GGA-PBEsol gives BGa3InSb5 in R3m a volume of 27.5 Å3/atom.

rev-vdW-DF2 gives HfSbTi in I4/mmm a volume of 20.9 Å3/atom.

r2SCAN+SOC gives NbAg3Au in Cm a volume of 17.3 Å3/atom.

HSE06 gives Hf3Sc3Ru4Ga2 in I4/mmm a volume of 17.2 Å3/atom.

PET-MAD-S 1.6 (machine-learned potential) predicts that Be2SSe2Zn in Cmc21 has a volume of 17.9 Å3/atom.

WC gives ZrNi2Si2 in I4/mmm (at 5 GPa) a volume of 13.2 Å3/atom. When ZrNi2Si2 (I4/mmm) at ambient pressure is measured, the volume is 13.61 Å³/atom (diffraction).

r²SCAN gives hexagonal CoNiP in P-62m a volume of 10.5 Å3/atom.

LDA gives zinc blende cadmium(II) telluride (+1.5% uniaxial strain parallel to [110]) a volume of 33.7 Å3/atom. Experimentally, unstrained CdTe (F-43m) has a volume of 34.01 Å³/atom (diffraction).